Simulation summary

compound; space group; system; measured; method; remark; result
3R-CuLaO2; -; under biaxial strain of -1.2% in the (0001) plane; -; DFT-r2SCAN; -; calculated E_gap 2.83 eV
ZnSbAs2; #8; -; -; DFT-PBEsol; -; mean atomic volume 21.7 Å³ per atom
Ir2RuW; #40; -; -; PBEsol+DMFT; -; "maximum dynamically screened moment of a d shell in the paramagnetic state 0.062 μB; maximum equal-time d-shell moment 1.524 μB; mass enhancement factor 1.050"
Pd7Co; #225; -; -; DFT (LDA); -; "electronic DOS in a window of about ±0.2 eV centered on the Fermi energy 1.686 states/eV per atom; spin polarization ratio near the Fermi energy -36.99 %; largest on-site spin moment 2.047 μB"
PdNb5; #65; -; -; PET-OMat-S (machine-learned potential); -; incompressibility 178 GPa
Zn2CdMg2Se5; #119; -; -; DFT-HSE06; -; E_form -1.06 eV atom⁻¹
GaFe7; #225; -; -; MS-B86bl; -; calculated E_gap 0.00 eV
TaTiSn2C4; P3m1; -; -; PET-OMat-S (machine-learned potential); -; softest optical mode frequency at q = 0 (negative if unstable) 41.99 cm^-1
Ba4Se3Te; I4/mmm; +1% uniaxial strain along [110]; -; WC; -; mean atomic volume 37.2 Å³ per atom
TaW4Mo; Cmm2; -; -; EAM (force field); without LO-TO splitting; highest optical phonon frequency at Γ 241 cm^-1
Zn5BeTe6; #156; -; -; DFT-r2SCAN; -; "unit cell dimension a 4.259 Å; c lattice constant 21.09 Å; ρ 5.520 g/cm³; average nearest-neighbor distance ⟨dNN⟩ 2.597 Å"
Nb2W2CN3; Pmm2; on the lattice of V2W2CN3; -; HSE03; -; calculated E_gap 0.00 eV
Hg6S3Se2Te; P-4m2; -; -; DFT-r2SCAN; -; "ρ 7.649 g/cm³; average nearest-neighbor distance ⟨dNN⟩ 2.621 Å; unit cell dimension a 4.340 Å; c lattice constant 18.27 Å; ⟨dNN⟩ (Hg site, 4-fold coordination) 2.653 Å"
Rh2WMg; #123; under biaxial strain of +1.5% in the (100) plane; -; r²SCAN+SOC; -; mean atomic volume 15.1 Å³ per atom
Sr6SiGeO2; #44; under 1.5 GPa; -; DFT-HSE06; -; mean atomic volume 25.0 Å³ per atom
Pb2Pd; #140; -; volume 22.95 Å³/atom (diffraction); PET-MAD-S 1.6 (machine-learned potential); -; mean atomic volume 23.6 Å³ per atom
ZnAuAgCl4; #82; -; -; DFT-r2SCAN; -; "⟨ε∞⟩ 3.613; polarization-averaged long-wavelength refractive index 1.901"
AlTiIrW; #216; -; -; DFT-r2SCAN; -; magnetic moment 0.45 Bohr magnetons per atom
W3S8O; #65; under 4 GPa; -; DFT-r2SCAN; -; "maximum first-shell bond length around oxygen 2.184 Å; volumetric strain -4.369 %"
AlPt2TiCa; #119; -; -; DFT-r2SCAN; -; softest optical mode frequency at q = 0 (negative if unstable) 105.6 cm^-1
InCaNaF6; #143; -; -; DFT-PBEsol; -; E_form -3.04 eV atom⁻¹
Al3In4P6As; #160; -; -; SCAN+rVV10; -; E_form -0.45 eV atom⁻¹
AsTe2; #12; shear strain of +1.5% between the [001] and [010] directions; -; rSCAN; -; calculated E_gap 0.00 eV
PbHgCu2S2Te2; #42; -; -; DFT-HSE06; -; mean atomic volume 26.5 Å³ per atom